We ran DFT (r2SCAN) on YCuZnAs₂ in P3m1, #156 and found that its incompressibility is 87 GPa.
When BaB₂N₂F₂ in P-3, #147 is calculated with hybrid DFT (HSE06), the calculated direct band gap is 6.05 eV and the calculated energy gap including spin-orbit interaction is 5.72 eV.
We ran DFT (r2SCAN) on a (301)-oriented surface of Li₃AuZnGaAs₃ in C222₁, #20 and found that its surface energy γ is 0.53 J/m².
We ran DFT (r2SCAN) on TlSn4 in R-3m and found that its average volume per atom is 33.6 Å3/atom.
When ZnPdO₃ in C2/m, #12 is calculated with hybrid DFT (HSE06), the calculated direct band gap is 1.85 eV.
When Si₁₁As₇ in P2/m, #10 is calculated with DFT (r2SCAN), the formation energy per atom is -0.07 eV/atom.
When MgCoIrS4 in Imma is calculated with DFT (r2SCAN), the theoretical density is 5.43 g cm⁻³, the energy relative to competing phases is 60 meV atom⁻¹ and the cohesive energy per atom is 4.42 eV/atom.
When Co₃CrO₆ in R3, #146 (temperature: 300) is calculated with Boltzmann equation in the hybrid HSE06 (remark: without scattering by spins), the orientation-averaged phonon thermal conductivity at 300 K calculated with the HSE06 hybrid functional is 73.4 W/m-K, the HSE06 Boltzmann-transport lattice thermal conductivity κ_l along the poorest-conducting direction at 300 K is 69.81 W/m-K and the κ_L,max/κ_L,min at 300 K (HSE06, BTE) is 1.15.
When a (102)-oriented surface of MgIn₂SiP₄ in I-42m, #121 is calculated with DFT (r2SCAN), the IP is 5.54 eV.
We ran Boltzmann equation in r2SCAN+U+rVV10 on NiS₂O₆F₂ in P-3, #147 (remark: without scattering by spins) and found that its lattice thermal conductivity along the least conductive direction at 300 K (BTE, r2SCAN+U) is 0.92 W/m-K, its κ_lat anisotropy ratio (max/min) at 300 K from BTE calculations using r2SCAN with a Hubbard U correction is 3.86 and its isotropic average of κ_ph (300 K, r²SCAN+U including dispersion interactions) is 2.7 W/m-K.
We ran DFT (r2SCAN) on PtVB5P6O26 in P2 and found that its formation energy per atom is -2.32 eV/atom.
In the lab, YPO4 (I41/amd) shows a thermal conductivity of 12.02 W/(m K) (polycrystal, 98% dense, 293 K, from thermal diffusivity and specific heat). We ran Slack's formula on r2SCAN's elastic constants on xenotime yttrium(III) phosphate and found that its phonon thermal conductivity at T = 300 K (Slack model) is 7.0 W/m-K.
We ran the bands' velocities (r2SCAN, with PBEsol's spin-orbit correction) on Mg₈GeSb in P4mm, #99 (spin-orbit: if heavy) and found that its plasma frequency ω_p (r²SCAN, with any spin-orbit correction) is 4.41 eV.
In the lab, ZrSiS (P4/nmm) shows a volume of 16.86 Å³/atom (diffraction). We ran DFT (r2SCAN) on ZrSiS in P4/nmm and found that its average volume per atom is 17.1 Å3/atom.
When Zr₂AsTe₂ in R-3m, #166 is calculated with r2SCAN+D4, the net spin moment is 0.00 μB/atom.
We ran DFT (r2SCAN) on Bi₁₂WMo₃Te₂O₃₆ in P1, #1 and found that its shear modulus is 53 GPa and its elastic modulus is 121 GPa.